{"compound": "Na2Nb3O6 (sodium niobium oxide)", "space_group": "P-62m, no. 189", "method": "r2SCAN meta-GGA", "ρ [g/cm³]": 5.28, "energy relative to competing phases [meV/atom]": 29, "E_coh per atom [eV per atom]": 6.05, "N(EF) [per eV per atom]": 0.19}
{"compound": "V-Co-Ru-Be compound V3Co2Ru4Be3", "space_group": "P-3m1, no. 164", "method": "r2SCAN meta-GGA", "net spin moment [μB per atom]": 0.00}
{"compound": "Ti6ZnGe (titanium zinc germanide)", "space_group": "Pm-3, no. 200", "method": "r2SCAN meta-GGA", "calculated bandgap [eV]": 0.00}
{"compound": "bismuth sulfide iodide (BiSI)", "space_group": "F-43m, no. 216", "lab value": "BiSI (Pnma): formation enthalpy -120 kJ/mol, or -0.42 eV per atom (at 298 K, by electromotive force measurements)", "method": "r2SCAN+rVV10", "formation enthalpy [eV per atom]": -0.46}